Calculated properties

* α-BaHfP2O8, uniaxially strained by +0.75% along [001]: GGA-PBEsol atomic volume 14.8 Å³/atom
* Cr1 P2 [P-6m2, #187]: BEEF-vdW atomic volume 14.5 Å³/atom
* Ag1 In1 Te2 [R3m, #160]: GGA-PBEsol (remark: without LO-TO splitting) ω_max(Γ) 179 cm^-1 [observed: Ag1 In1 Te2 (I-42d): highest zone-centre phonon = 168 cm⁻¹ (far-infrared reflectivity)]
* Hf2TiSe3Te3 [P3m1], at 1 GPa: r²SCAN+D3(BJ) softest optical mode frequency at q = 0 (negative if unstable) 21.00 cm^-1
* ordered In0.5Ga0.5As0.5P0.25Sb0.25 [Cmm2, #35]: HSE calculated energy gap 0.51 eV
* MgZn3O4 [R-3m], at 8 GPa: rigid-ion Morse (force field) atomic volume 8.8 Å³/atom
* Be4 O1 S3 [P-43m, #215]: DFT-LDA heat of formation -1.50 eV atom⁻¹
* CaYAgIn [F-43m]: GGA-PBEsol (remark: without LO-TO splitting) ω_max(Γ) 187 cm^-1